- SrCaAuSb in F$\bar{4}$3m: GW (G0W0@HSE06) calculated smallest direct gap 0.756 eV
- SrCaAuAs in F$\bar{4}$3m: DFT (PBEsol) volume 24.7 Å³ per atom
- LaHSe$_2$ in P2$_1$/m, keeping the LaHS$_2$ lattice: HSE12s calculated smallest direct gap 2.328 eV
- AgZn$_2$GaS$_4$ in I$\bar{4}$2m: PET-OMat-S (machine-learned potential) shear modulus (Hill average) 26.49 GPa, Young's modulus (Hill average) 69.97 GPa, elastic constant C11 88.22 GPa, elastic constant C12 55.70 GPa, elastic constant C13 53.42 GPa, elastic constant C33 84.39 GPa
- Cu$_2$CrBr$_6$ in R$\bar{3}$: rVV10 (remark: doubtful: the cell is unstable against strain in DFT) elastic constant C11 -161.2 GPa, elastic constant C12 252.2 GPa, elastic constant C13 13.53 GPa, elastic constant C33 30.37 GPa, elastic constant C44 -18.38 GPa
- ordered Hf$_{0.5}$Ti$_{0.5}$IrCuGa in P$\bar{4}$m2: DFT (PBEsol) (remark: without LO-TO splitting) highest zone-center phonon 268 cm⁻¹
- CdSn3Se4 in P4/mmm: DFT (LDA) (remark: without LO-TO splitting) highest zone-center phonon 149 cm⁻¹
- TaNbW$_2$BC in P1: hybrid DFT (HSE06) formation energy -0.39 eV per atom
- Sn$_6$Se$_2$TeS$_3$ in C2: PET-MAD-S 1.6 (machine-learned potential) formation energy -0.38 eV per atom
- ordered PtIn$_{0.2}$Al$_{0.8}$ in P4/mmm: hybrid DFT (HSE06) (remark: without LO-TO splitting) highest zone-center phonon 364 cm⁻¹
- AgHg$_2$GaTe$_4$ in I$\bar{4}$2m, +2.4% (001) biaxial strain, out-of-plane dimension fixed: DFT (r2SCAN) lowest optical phonon at the zone centre (negative if imaginary) 25.06 cm⁻¹
- NaAlI$_4$ in I$\bar{4}$, keeping the CuAlI$_4$ lattice: DFT (r2SCAN) (remark: without LO-TO splitting) highest zone-center phonon 346 cm⁻¹
- Hf2ZrS2Se4 in C2/m, -3% biaxial strain in the (001) plane: DD-RSH-CAM calculated band gap 0.96 eV
- Ni in Pm$\bar{3}$n: hybrid DFT (HSE06) density of states within about 0.2 eV of the Fermi level 0.126 states/eV per atom, spin polarisation near the Fermi level 77.28 %, largest spin moment on one atom 1.107 μB; vs measured: Ni (Fm-3m): ordered moment = 0.62 μB (for Ni, neutron scattering)
- cinnabar-type CdTe, uniaxially strained by -0.5% along [1$\bar{1}$00]: DD-RSH-CAM calculated smallest direct gap 1.084 eV; vs measured: unstrained CdTe (F-43m): band gap = 1.44 eV
- SrZn2P in I-4m2, on the lattice of SrAu2P: DFT (r2SCAN) resistivity times mean free path, ρλ (in the basal plane) 18.51 10⁻¹⁶ Ω m², resistivity times mean free path, ρλ (along c) 29.21 10⁻¹⁶ Ω m²